Simulation summary

Crystal	Symmetry	System	Method	Result	experiment
Li4GeS4	Pnma	on the r2SCAN structure	r2SCAN0	calculated energy band gap 4.56 eV	band gap 4.13 eV (orthorhombic)
gadolinium copper oxide	I4/mmm, #139	-	r2SCAN+rVV10, with PBEsol+U's ε∞	static ε$_r$ 19.3	static permittivity 13.5 (single crystal, in the basal plane, 300 K, infrared reflectance)